r²SCAN gives cubic SnTi3N (space group Pm-3m) a bulk modulus of 151 GPa. As measured, TlBiS2 (R-3m) has a bulk modulus of 37.6 GPa. r²SCAN predicts that rhombohedral thallium bismuth sulfide (TlBiS2) (space group R-3m) has a bulk modulus of 46 GPa. G₀W₀@PBEsol gives orthorhombic CoFeSi (space group Pnma) a lifetime of electrons at 2 eV by G0W0 from PBEsol of 2.7 fs, an inelastic mean free path of electrons at 2 eV by G0W0 from PBEsol of 1.2 nm, an inelastic mean free path of electrons at 5 eV by G0W0 from PBEsol of 0.9 nm, a lifetime of holes at 2 eV by G0W0 from PBEsol of 2.3 fs, an inelastic mean free path of holes at 2 eV by G0W0 from PBEsol of 0.3 nm and a ratio of majority to minority electrons' paths at 2 eV by G0W0 from PBEsol of 4.5. HSE06 with spin-orbit coupling where it matters, at 300 K predicts that rhombohedral ZrHfPb2O6 (space group R3) (carriers: holes) has a density-of-states mass of the holes in HSE06 of 2.24 mₑ. r2SCANh gives Zn2Sn2AsP3 (space group C2) (remark: without LO-TO splitting) a highest zone-center phonon of 352 cm-1. HSE06 gives monoclinic GeSi2Te6 (space group C2/c) a calculated least direct gap of 1.20 eV. r2SCAN+U gives BaMnTeO6 (space group P312) a bulk modulus of 103 GPa. Boltzmann equation in r2SCAN+rVV10, with Si's mass set to 118.7 predicts that tetragonal CdAg2SiTe4 (space group I-42m) (temperature: 300, mass of: Si, mass: 118.7) has a share of the lattice thermal conductivity that is tunnelling between modes at 300 K by the Boltzmann equation in r2SCAN, with one element's mass changed of 12.37 %, a share of the heat-carrying phonons' scattering that is by four-phonon collisions at 300 K by the Boltzmann equation in r2SCAN, with one element's mass changed of 29.5 %, a free path beyond which half of the heat is carried at 300 K by the Boltzmann equation in r2SCAN, with one element's mass changed of 15.4 nm, a lattice thermal conductivity along a at 300 K by the Boltzmann equation in r2SCAN, with one element's mass changed of 0.89 W/(m K), a lattice thermal conductivity along b at 300 K by the Boltzmann equation in r2SCAN, with one element's mass changed of 0.89 W/(m K) and a lattice thermal conductivity along c at 300 K by the Boltzmann equation in r2SCAN, with one element's mass changed of 0.71 W/(m K).